DFT results

DFT (PBE) predicts that bulk Janus 3R-MoSSe has a theoretical band gap of 0.68 eV. In the lab, MoSSe (P3m1) shows a band gap of 1.96 eV (film, 1 layer, 13 K, scanning tunnelling spectroscopy). DFT (PBEsol) gives Al1 Ga1 O6 Sc2 in Cm (+3.6% biaxial strain in the (100) plane) a theoretical smallest valence-to-conduction band gap at the same k-point of 3.539 eV. r2SCAN meta-GGA gives In1 O7 Sc1 Si2 in C2 (remark: without LO-TO splitting) a highest Γ-point phonon frequency of 1151 1/cm. DFT-LDA predicts that O6 Pb2 Sn1 Ti1 in I4mm (+1.6% biaxial strain in the (001) plane, other dimensions held) has an average electron effective mass of 0.32 m0. MACE-MPA-0 (machine-learned potential) predicts that O6 Pb1 Sr1 Ti2 in I-42m (at 12 GPa) has an atomic volume of 11.7 Å³/atom. DFT (PBE) gives a sheet of Ga2 S1 Te2 (remark: without LO-TO splitting) a highest Γ-point phonon frequency of 276 1/cm. DFT (PBE) gives C5 Hf1 Ti3 W1 in R3m (-1.5% biaxial strain in the (0001) plane, other dimensions held) a density of states N(E) averaged over approximately E_F ± 0.2 eV of 0.220 states/eV per atom, a strain energy E_s of 10.33 meV per atom and a mean in-plane stress σ_∥ (positive = tensile) of -10.51 GPa. DFT (PBEsol) predicts that Ag1 In1 in R-3m has a density of states N(E) averaged over approximately E_F ± 0.2 eV of 0.362 states/eV per atom, an average v_F of 11.55 10⁵ m/s and an energy difference ΔE with respect to the P4/mmm phase of 4.64 meV per atom. DFT (PBE) predicts that Al1 Sn1 in P-6m2 has a formation energy per atom of 0.20 eV atom⁻¹. r2SCAN meta-GGA predicts that N2 Ti1 Zr1 in P-6m2 (+1.5% biaxial strain in the (0001) plane) has an atomic volume of 11.1 Å³/atom. DFT (PBE) predicts that zinc blende TaC has a density of states N(E) averaged over approximately E_F ± 0.2 eV of 0.363 states/eV per atom and an average v_F of 6.882 10⁵ m/s. DFT-LDA gives Fe2CoPt in Pmmm (on the lattice of Fe2CoNi) a density of states N(E) averaged over approximately E_F ± 0.2 eV of 1.595 states/eV per atom, an average v_F of 2.336 10⁵ m/s, a spin polarization near E_F of 42.19 % and a largest atomic spin magnetic moment of 1.820 μB. PW91 gives Ti2NbMoN4 in P3m1 (+0.5% uniaxial strain along [1-100]) a density of states N(E) averaged over approximately E_F ± 0.2 eV of 0.653 states/eV per atom. PET-OMat-S (machine-learned potential) gives hcp Cu in P63/mmc a shear modulus (VRH average) of 48.07 GPa, a modulus of elasticity (Hill average) of 129.6 GPa, a second-order elastic constant C11 of 212.1 GPa, a second-order elastic constant C12 of 123.3 GPa, a second-order elastic constant C13 of 92.06 GPa and a second-order elastic constant C33 of 245.4 GPa. Experimentally, Cu (Fm-3m) has a shear modulus of 48 GPa (polycrystal, 293 K) and a Young's modulus of 120 GPa (293 K, soft). DFT (PBEsol) predicts that As1 Ga1 Ni2 in Pmc21 has an atomic volume of 13.2 Å³/atom. RPBE predicts that a sheet of In2 S1 Se1 has a softest optical mode frequency at q = 0 (negative if unstable) of 37.78 1/cm. r2SCAN meta-GGA predicts that Al1 Co1 Nb1 in Amm2 (+1% uniaxial strain along [010]) has a density of states N(E) averaged over approximately E_F ± 0.4 eV of 0.865 states/eV per atom. DFT (PBE) gives Cu1 Mn1 Te2 in P-3m1 (+1.5% shear strain between [11-20] and [0001]) a density of states N(E) averaged over approximately E_F ± 0.2 eV of 0.460 states/eV per atom, an average v_F of 4.916 10⁵ m/s, a spin polarization near E_F of 29.15 %, a largest atomic spin magnetic moment of 3.844 μB, a strain energy E_s of 0.242 meV per atom and a tangential stress of 0.229 GPa. DFT (PBE) predicts that Al3 La2 O9 Sc1 in Cmmm has a volumetric mass density of 5.733 g/cc, a mean nearest-neighbour (NN) spacing of 2.013 Å, an a-axis length of 5.317 Å, a b-axis length of 15.88 Å, a lattice parameter c of 3.757 Å and a mean distance between the scandium site and the 12 closest atoms of 2.610 Å. PBE0@PBE gives Mo1 S4 W1 in P-6m2 a theoretical band gap of 2.08 eV. In the lab, Mo1 S4 W1 (alloy, P63/mmc) shows a band gap of 1.4 eV (photoluminescence at ambient conditions). DFT (PBEsol) gives Ge3 N8 Si1 Sn2 in Cm (-1.2% uniaxial strain along [001]) an average electron effective mass of 0.18 m0. r2SCAN meta-GGA predicts that Ge1 O4 Te1 in Cmmm has a theoretical band gap of 0.70 eV. SevenNet-0 (machine-learned potential) gives C2 Ge1 Si1 in R3m (remark: without LO-TO splitting) a highest Γ-point phonon frequency of 743 1/cm. r2SCAN+rVV10 predicts that Al2 N1 P1 in P-3m1 has a density of states N(E) averaged over approximately E_F ± 0.2 eV of 0.278 states/eV per atom and an average v_F of 10.49 10⁵ m/s.